We ran DFT-PBEsol on beta-HGaO2 (space group Pmn21) and found that its volume is 7.8 Å³/atom. In experiments on HGaO2 (Pnma), the volume is 8.19 Å³/atom (diffraction).
When Ba₄TeSe₃ (space group Pm3̄m) is calculated with DFT-PBEsol, the volume is 36.9 Å³/atom.
When NaInSe₂ (sodium indium selenide) (space group C2/m) is calculated with PET-OMAD-S (machine-learned potential), the volume is 23.8 Å³/atom. As measured, NaInSe2 (R-3m) has a volume of 23.79 Å³/atom (diffraction).
We ran DFT-PBEsol on Pb₄TeS₃ (space group Pm3̄m) and found that its volume is 27.7 Å³/atom.
When pyrite-type nickel diarsenide is calculated with DFT-PBE, the volume is 16.2 Å³/atom. When it is measured, the volume is 16.01 Å³/atom (diffraction).
When InGaN₂ (indium gallium nitride) (space group R3̄m) (+2% uniaxial strain parallel to [0001]) is calculated with DFT-PBEsol, the volume is 11.1 Å³/atom.
We ran DFT-PBEsol on the Li-Ag-Al compound LiAg₂Al (space group Fm3̄m) and found that its volume is 15.2 Å³/atom. Measurements on it find a volume of 15.74 Å³/atom (diffraction).
When GaBAs₂ (space group R3m) (ε_biax = -2.25% in the (0001) plane) is calculated with MACE-MPA-0+D3(BJ) (machine-learned potential), the volume is 17.6 Å³/atom.
When CaMg2Sb2 (space group P-3m1) (-1% biaxial strain in the (0001) plane) is calculated with PET-OMat-S (machine-learned potential), the volume is 28.5 Å³/atom. As measured, unstrained CaMg2Sb2 (P-3m1) has a volume of 28.51 Å³/atom (diffraction).
We ran DFT-r2SCAN on the Zr-Al compound Zr₃Al (space group Pm3̄m) (pressurized to 8 GPa) and found that its volume is 19.6 Å³/atom. In experiments on Zr3Al (Pm-3m) at ambient pressure, the volume is 21.18 Å³/atom (diffraction).
We ran DFT (LDA) on zinc-blende BP (space group F-43m) (at 2 GPa) and found that its volume is 11.1 Å³/atom. When BP (F-43m) at ambient pressure is measured, the volume is 11.68 Å³/atom (diffraction).
We ran PET-MAD-S 1.6 (machine-learned potential) on rhombohedral elemental antimony (ε_biax = -1.5% in the (101̄0) plane) and found that its volume is 31.1 Å³/atom. When unstrained Sb (R-3m) is measured, the volume is 29.96 Å³/atom (4 K, diffraction).
We ran DFT (LDA) on rock salt yttrium monosulphide and found that its volume is 19.9 Å³/atom. In the lab, it shows a volume of 20.65 Å³/atom (diffraction).
We ran GFN1-xTB (tight binding) on cubic boron monoarsenide (space group F4̄3m) (ε_biax = +1.5% in the (001) plane) and found that its volume is 13.3 Å³/atom. In experiments on unstrained BAs (F-43m), the volume is 13.63 Å³/atom (diffraction).
We ran PET-MAD-S 1.6 (machine-learned potential) on MgMoN2 (space group P63/mmc) (+2% biaxial strain in the (0001) plane) and found that its volume is 9.9 Å³/atom. Experiment gives unstrained MgMoN2 (P63/mmc) a volume of 9.68 Å³/atom (298 K, diffraction).
We ran SCAN on Al2PSb (space group P-4m2) and found that its volume is 24.5 Å³/atom.
We ran DFT-PBE on Cs₃LiF₄ (cesium lithium fluoride) (space group Pm3̄m) and found that its volume is 25.6 Å³/atom.
We ran DFT-PBEsol on MgPbS₂ (magnesium lead sulfide) (space group P4/mmm) and found that its volume is 22.2 Å³/atom.
We ran DFT-PBEsol on NaNbS2 (space group P63/mmc) and found that its volume is 17.5 Å³/atom. As measured, NaNbS2 (P63/mmc) has a volume of 17.81 Å³/atom (diffraction).
When antifluorite disodium telluride (ε_biax = -0.8% in the (001) plane) is calculated with DFT-PBE, the volume is 32.6 Å³/atom. In experiments on unstrained Na2Te (Fm-3m), the volume is 32.60 Å³/atom (diffraction).
We ran revPBE on B₂NP (space group P3m1) (pressurized to 3 GPa) and found that its volume is 8.9 Å³/atom.
We ran DFT-r2SCAN on Ta₂MoCN₂ (space group Amm2) and found that its volume is 11.3 Å³/atom.
When L10 NiCu is calculated with DFT (LDA), the volume is 10.4 Å³/atom.
When CdAlInSe₄ (cadmium aluminum indium selenide) (space group I4̄) is calculated with DFT-PBEsol, the volume is 26.5 Å³/atom.